Calculated properties

| crystal | symmetry | functional | remark | result | measured |
|---|---|---|---|---|---|
| Hf3S5Se | Cm, monoclinic | HSE06+D3(BJ) | - | theoretical min. direct gap 1.549 eV; reciprocal of the direction-averaged inverse hole effective mass 0.530 m₀ | Hf3S5Se (alloy, P-3m1): band gap = 1.73 eV (300 K, optical absorption edge) |
| ScYN2 | Pmmn | rev-vdW-DF2 | doubtful: the gap is so narrow that the bands may be crossed or inverted | theoretical min. direct gap 0.040 eV | - |